PBEsol predicts that Hf$_3$Zn (#221) has a lowest q = 0 optical phonon frequency ν$_{opt}$ (minus sign if imaginary) of 122.2 cm⁻¹. r2SCAN+rVV10 gives 2H-WSe$_2$ (uniaxially strained by +3% along [11$\bar{2}$0]) a cell volume per atom of 21 Å³ per atom. When unstrained WSe2 (P63/mmc) is measured, the volume is 20.15 Å³/atom (diffraction). r2SCAN predicts that InGaAs$_2$ (#156) has an a of 4.151 angstrom, a lattice parameter c of 6.863 angstrom, a crystal density of 5.421 g/cm^3, a mean NN distance of 2.506 angstrom and a shortest distance between gallium and a neighbouring atom of 2.458 angstrom. HSE06 gives MgScCo$_2$Ni$_2$ (#44) a density of states within about 0.4 eV of the Fermi energy of 0.325 states/eV per atom, a spin polarisation of the electronic states near the Fermi level of 19.07 %, a highest Γ-point phonon frequency of the simulation cell of 327.3 cm⁻¹ and a largest on-site spin moment of 2.032 μ_B. PBEsol predicts that Ag$_3$InSnBi (#146) has a cell volume per atom of 22 Å³ per atom. HSE06 gives GePb$_5$C$_2$ (#25) a computed VBM–CBM gap of 0.0 eV. r2SCAN+D3(BJ) predicts that WC-type NbN has a cell volume per atom of 11 Å³ per atom. When it is measured, the volume is 10.44 Å³/atom (diffraction). HSE06 gives MgCd$_2$ZnSe$_4$ (#160) a lowest q = 0 optical phonon frequency ν$_{opt}$ (minus sign if imaginary) of 30.62 cm⁻¹.